{"compound": "B19 WIr", "space_group": "Pmma, orthorhombic", "system": "-0.75% isotropic strain within the (100) plane", "lab value": "unstrained WIr (Pmma): volume 14.78 Å³/atom (diffraction)", "method": "HSE", "volume [Å³ per atom]": 14.6}
{"compound": "ScAgO2", "space_group": "P63/mmc, hexagonal", "system": "under 16 GPa pressure", "method": "r²SCAN", "volume [Å³ per atom]": 12.6}
{"compound": "InGaPSb", "space_group": "P3m1, trigonal", "method": "PBEsol+D3", "volume [Å³ per atom]": 26.9}
{"compound": "T2-MgAl2C2", "space_group": "P-3m1", "lab value": "volume 11.49 Å³/atom (298 K, diffraction)", "method": "r2SCAN+D4", "volume [Å³ per atom]": 11.3}
{"compound": "SrNi2Al3", "space_group": "P6/mmm", "method": "MS-B86bl", "volume [Å³ per atom]": 17.5}
{"compound": "Ta2Co2Ir3Rh", "space_group": "Fmmm", "method": "r²SCAN", "volume [Å³ per atom]": 13.8}
{"compound": "HfTa2N", "space_group": "P4/nmm, tetragonal", "method": "MS1", "volume [Å³ per atom]": 14.8}
{"compound": "ordered PtGe0.5Si0.5", "space_group": "Fm-3m, cubic", "method": "r²SCAN", "volume [Å³ per atom]": 15.0}
{"compound": "SrMn2Sb2", "space_group": "P-3m1", "method": "HISS", "remark": "not the ground state; doubtful: it relaxed to a cell whose proportions differ from the given one's by over 8%", "volume [Å³ per atom]": 29.7}
{"compound": "TiMnPt2", "space_group": "I4/mmm, tetragonal", "method": "r²SCAN", "volume [Å³ per atom]": 15.0}
{"compound": "IrGaGe", "space_group": "F-43m, cubic", "method": "vdW-DF3-opt2", "volume [Å³ per atom]": 17.4}
{"compound": "H4MgCdO4", "space_group": "P1, triclinic", "method": "r2SCAN+D3(BJ)-ATM", "volume [Å³ per atom]": 8.8}